Computed values

At the r²SCAN level, AlMoSb [I4mm, no. 107] shows a DOS(E_F) (with SOC) of 0.09 per eV per atom.
At the r2SCAN+U level, Ni2Ti3V(PO4)6 [P1] shows a number of electrons in occupied 3d states per Ni atom of 8.2, a DOS-weighted average of E − E_VBM over occupied Ni 3d states of -5.47 eV, a number of electrons in occupied 3d states per Ti atom of 2.0, a DOS-weighted average of E − E_VBM over occupied Ti 3d states of -5.75 eV, a number of electrons in occupied 3d states per V atom of 3.0 and a DOS-weighted average of E − E_VBM over occupied V 3d states of -3.22 eV.
At the HSE level, MoRbCl6 [Cm, no. 8] shows a largest sphere-integrated Mo moment magnitude of 0.69 μ_B.
According to r²SCAN, Al3SrGe [I4mm, no. 107] has a d_NN(Al–Ge) of 2.62 Å, a first-neighbor distance r(Al–Al) of 2.63 Å and a d_NN(Sr–Ge) of 3.38 Å.
At the HSE level, Pd2VSe3 [P21/m] shows a largest sphere-integrated V moment magnitude of 1.07 μ_B, a largest sphere-integrated Pd moment magnitude of 0.33 μ_B and a largest sphere-integrated Se moment magnitude of 0.20 μ_B.
According to r²SCAN, Al3PdHf2 [P63/mmc, no. 194] has a Hf 5d PDOS at E_F (states/eV/Hf atom) of 1.20, a Pd 4d PDOS at E_F (states/eV/Pd atom) of 0.28 and an Al 3p PDOS at E_F (states/eV/Al atom) of 0.18.
At the r²SCAN level, GaInZnS4 [I-4, no. 82] shows an in-plane electron effective mass m*_ab of 0.23 m0 and a c-axis electron effective mass of 0.29 m0.
At the r²SCAN level, MnNiAl2 [P4/mmm] shows a saturation magnetic polarisation J_s of 0.68 T and a DOS spin polarization at E_F of -12 %. Measurements on Ni0.5Mn0.5Al (alloy, Pm-3m) find a saturation moment per atom of 0.385 μB (4 K, vibrating sample magnetometry).
According to r2SCAN with spin–orbit coupling, Ni6Mg2N [Fm-3m, no. 225] has a spin magnetization μ₀M of 0.08 T.
According to r2SCAN+rVV10, LiCl5 [Cm, no. 8] has an average QTAIM atomic volume of Li of 3.7 Å³ and an average QTAIM atomic volume of Cl of 28.5 Å³.
At the r²SCAN level, BiCsGeS4 [P21/c, no. 14] shows an electronic band gap at the r2SCAN level without SOC of 2.13 eV. Experiment gives BiCsGeS4 (monoclinic) a band gap of 2.28 eV.
According to HSE, Rh2Rb3O6 [R-3, no. 148] has a theoretical E_g (direct) of 0.45 eV.
At the r²SCAN level, Pd9CrTe2 [P4/mmm, no. 123] shows a number of electrons in occupied 3d states per Cr atom of 4.8, a mean energy of the filled chromium 3d states measured from the Fermi level of -1.57 eV, a number of electrons in occupied 4d states per Pd atom of 9.3, a mean energy of the filled palladium 4d states measured from the Fermi level of -2.73 eV, a number of electrons in occupied 5s states per Te atom of 1.8 and a mean energy of the filled tellurium 5s states measured from the Fermi level of -12.43 eV.
At the r²SCAN level, Fe4Ti3Ge2Si2 [Immm, no. 71] shows a net magnetization of 0.69 μB/atom.
At the r²SCAN level, Sc5MgNi6 [Immm] shows an absorption cross section per unit volume of a small sphere in water from 400 to 700 nm of 22 μm²/μm³ and an absorption cross section per unit volume of a small sphere in water from 700 to 1350 nm of 7.9 μm²/μm³.
At the r²SCAN level, Cr2TlKO8 [P-3, no. 147] shows an average partial charge on potassium by Bader partitioning of 0.90 e, an average partial charge on thallium by Bader partitioning of 1.83 e, an average partial charge on chromium by Bader partitioning of 2.19 e and an average partial charge on oxygen by Bader partitioning of -0.89 e.